| formula | space group | system | functional | remark | result | experimental value |
|---|---|---|---|---|---|---|
| Mg3ZnSTe3 | R3m | - | DFT (r2SCAN) | - | hole mass (harmonic mean over directions) 0.465 m_e; shear modulus (Hill average) 17.13 GPa; Young's modulus (Hill average) 45.56 GPa; elastic constant C11 72.86 GPa; elastic constant C12 35.58 GPa | - |
| SrMg3SnN4 | Cm | - | LAK | - | volume 14.3 Å³/atom | - |
| GaCrB₂O₆ | No. 148 | uniaxial [0001] strain of +1.5% | rSCAN | doubtful | hole mass (harmonic mean over directions) 3.314 m_e | - |
| BaGe₂ | No. 191 | - | hybrid DFT (HSE06) | doubtful: it includes the strain energy of another functional's geometry | energy of formation -0.46 eV/atom | - |
| Ta3NbO10 | P1 | +3% uniaxial strain along [100] | WC | - | theoretical band gap 3.01 eV | - |
| C₁₂H₁₂Sb₂S₂ | No. 2 | at p = 3 GPa | HSE06+D3 | - | volume 10.9 Å³/atom | - |
| Co₆NiGe | No. 187 | - | DFT (r2SCAN) | - | energy of formation -0.01 eV/atom | - |
| Zn₃Rh₄As | No. 139 | - | DFT (r2SCAN) | - | energy of formation -0.48 eV/atom | - |
| Pt₂Zr₂S₃Se₅ | No. 6 | - | r2SCAN+rVV10 | - | onset of strong absorption (10 per μm) 1.508 eV; reflectance at 589 nm 50.28 %; refractive index at 589 nm 4.560; extinction coefficient at 589 nm 2.403; refractive index at 193 nm 1.978; extinction coefficient at 193 nm 1.862 | - |
| Cu₃Co₃Fe₂ | No. 115 | uniaxial [110] strain of +1% | DFT (PBEsol) | - | density of states within about 0.2 eV of the Fermi level 0.697 states/eV per atom; spin polarisation near the Fermi level -51.68 %; largest spin moment on one atom 2.651 μB; energy relative to the unstrained cell 0.685 meV/atom; uniaxial stress, positive in tension 2.039 GPa | - |
| GaAlN2 | Cm | -2.4% biaxial strain in the (001) plane | DFT (r2SCAN) | - | longest distance from Al to its first shell of neighbours 1.892 Å; strain normal to the (001) plane 1.700 % | - |
| FeNaF₃ | No. 63 | uniaxial [010] strain of -1% | DFT (LDA) | - | density of states within about 0.2 eV of the Fermi level 0.730 states/eV per atom; spin polarisation near the Fermi level -100 %; largest spin moment on one atom 3.592 μB; energy relative to the unstrained cell 0.383 meV/atom; uniaxial stress, positive in tension -0.656 GPa | unstrained FeNaF3 (Pnma): ordered moment 4.242 μB (for Fe, powder neutron diffraction) |
| In₃AuRh₂Y₃ | No. 189 | - | r2SCAN+rVV10 | doubtful: it includes the strain energy of another functional's geometry | energy of formation -0.84 eV/atom | - |
| NiCoPdV | No. 47 | - | DFT (PBEsol) | - | energy of formation -0.16 eV/atom | - |
| Pb₂Se₃ | No. 167 | under biaxial strain of +0.5% in the (0001) plane | TM | - | density of states within about 0.2 eV of the Fermi level 0.841 states/eV per atom | - |
| InRuO₄ | No. 14 | under biaxial strain of -1.5% in the (001) plane | DFT (PBEsol) | - | net moment 0.14 μB/atom | - |